DFT results

r²SCAN gives a neutral Ge vacancy (site 2 of 2) in GeSi2 (P3m1) (24-atom cell) a computed gap between filled and empty levels of 0.000 eV.
MACE-MPA-0 (machine-learned potential) predicts that a neutral O monovacancy (VO) (4-fold site) in Cu₂LiNaO₄ (No. 2) (24-atom cell, from the pure elements) has a formation energy of 2.1 eV.
PBEsol gives the (010) surface of B4N3P (Cm) (6.5 Å film) a surface energy of 1.0 J/m².
RPBE gives BiCuOSe(100) surface (No. 129) (5.9 Å film) a work function of 3.8 eV.
PET-MAD-S 1.6 (machine-learned potential) predicts that Al₄F₃N₃(100) surface (No. 5) (4.1 Å film) has a surface energy of 2.1 J/m².
r2SCANh predicts that BaBiClO₂(100) surface (No. 63) (11.6 Å film) has a computed band gap of 3.1 eV. As measured, bulk BaBiClO2 (Cmcm) has a band gap of 3.71 eV (powder, UV-vis diffuse reflectance).
PBE predicts that Al₂In₂KNa₃ (No. 115) (remark: doubtful: it includes the strain energy of another functional's geometry) has an energy of mixing from Na2InAl and K2InAl in the F-43m structure of 19.02 meV/atom.
LAK predicts that a neutral Ta monovacancy (VTa) in monoclinic lanthanum tantalate (No. 14) (24-atom cell, from the pure elements) (remark: doubtful: it includes the strain energy of another functional's geometry) has a formation energy of 15.1 eV.
PBE predicts that Nb incorporated on the Ta sublattice (NbTa) in MoS₄Ta (No. 187) (1 in 4) (remark: doubtful: it includes the strain energy of another functional's geometry) has a substitution energy of -0.1 eV.
HSE06@PBE predicts that hafnium oxide (HfO₂) (No. 137) has a computed band gap of 6.4 eV. Experiment gives HfO2 (phase not stated) a band gap of 6.0 eV (gate dielectric).
PBEsol predicts that AuGa(010) surface (No. 62) (5.6 Å film) has a work function of 4.4 eV.
PBEsol gives GaSiTh(100) surface (No. 119) (6.2 Å film) a density of states within about 0.2 eV of the Fermi level of 0.635 states/eV per atom.
HSE06@PBE gives fergusonite yttrium niobate(010) surface (10.9 Å film) a computed smallest direct gap of 5.586 eV. When bulk YNbO4 (C2/c) is measured, the optical gap is 4.4 eV (luminescence excitation spectrum).
LDA+SOC gives a film with its surfaces parallel to the (110) planes of RuSc (about 9 Å thick, with Al for the outermost Sc) a density of states within about 0.2 eV of the Fermi level of 1.050 states/eV per atom.
PBE predicts that CdSe₂Zn (No. 160) (remark: doubtful: it includes the strain energy of another functional's geometry) has a formation energy of -0.6 eV per atom.
LDA gives AsBi₄ITe₄(010) surface (No. 12) (6.5 Å film) an electron affinity of 5.1 eV.
PET-OMat-S (machine-learned potential) predicts that the (110) face of manganese sulfide (MnS) (No. 225) (6.8 Å film) has a surface energy of 0.8 J/m².
PBE gives Al substituting for Zn in ZnTe (F-43m) (6.25% Al) a computed widest gap near the Fermi level of 1.012 eV and a computed gap between filled and empty levels of 0.000 eV. In experiments on undoped ZnTe (sphalerite, F-43m), the band gap is 2.25 eV (at Γ).
HSE06@PBE gives a film with its surfaces parallel to the (100) planes of alumina (Al₂O₃) (about 12 Å thick, with In for the outermost Al) a computed band gap of 4.6 eV.
PBE+D3 predicts that HAlO2 (Cmc21) (remark: doubtful: it includes the strain energy of another functional's geometry) has a formation energy of -2.3 eV per atom. In the lab, HAlO2 (Cmc21) shows a formation enthalpy of -996.1 kJ/mol (calorimetry).
PBE predicts that the (010) surface of TiPtNiAl3 (Amm2) (3.9 Å film) has a work function of 4.0 eV.
SevenNet-0 (machine-learned potential) gives a neutral W vacancy in WP (P-6m2) (36-atom cell, W-rich) a formation energy of 0.5 eV.
PBE predicts that BrCl₃Li₄(112̄0) surface (No. 166) (7.4 Å film) has an ionization energy of 6.6 eV.
MACE-MPA-0 (machine-learned potential) predicts that C incorporated on the N sublattice (CN) (site 1 of 4) in GeMg₂N₄Si (No. 7) (1 in 16) has a substitution energy of 3.1 eV.